{"compound": "ilmenite CdSnO3", "space_group": "R-3", "method": "LDA", "remark": "doubtful: it includes the strain energy of another functional's geometry", "ΔH_f [eV/atom]": -1.79}
{"compound": "monoclinic HgZn5Te6", "space_group": "Cm", "method": "r²SCAN", "V/N [Å3/atom]": 29.6}
{"compound": "orthorhombic ordered Mg0.5Zn0.5O", "space_group": "Pmn2_1", "method": "GGA-PBEsol", "V/N [Å3/atom]": 11.9}
{"compound": "rhombohedral BAl5N6", "space_group": "R3", "method": "GGA-PBE", "ΔH_f [eV/atom]": -1.25}
{"compound": "monoclinic AlPO4", "space_group": "P2_1", "system": "-3% biaxial strain in the (010) plane", "method": "HSE06@PBE", "calculated smallest valence-to-conduction band gap at the same k-point [eV]": 7.403}
{"compound": "rhombohedral ScGa2Al2N5", "space_group": "R3m", "system": "at 2.5 GPa", "method": "SCAN", "hole effective mass (harmonic mean over directions) [mₑ]": 0.674}
{"compound": "Mg2HfZrO6", "space_group": "P4/mmm", "method": "revPBE", "remark": "doubtful", "hole effective mass (harmonic mean over directions) [mₑ]": 1.667}
{"compound": "trigonal GaAl2AsSb2", "space_group": "P3m1", "method": "GGA-PBE", "ΔH_f [eV/atom]": -0.23}
{"compound": "alpha-Si3N4", "system": "+2.4% uniaxial strain along [0001]", "method": "GGA-PBE", "V/N [Å3/atom]": 10.8, "observed": "unstrained Si3N4 (P31c): volume 10.49 Å³/atom (diffraction)"}
{"compound": "hexagonal AlB2P3", "space_group": "P-6m2", "method": "r2SCAN+D3(BJ)", "DOS near E_F (about ±0.4 eV) [states/eV per atom]": 0.227}
{"compound": "NbSSe", "system": "sheet", "method": "LDA", "remark": "without LO-TO splitting", "maximum zone-center phonon frequency (no LO-TO splitting) [cm^-1]": 376}
{"compound": "monoclinic Sc2InGaO6", "space_group": "Cm", "method": "MACE-MPA-0 (machine-learned potential)", "softest optical mode frequency at q = 0 (negative if unstable) [cm^-1]": 91.77}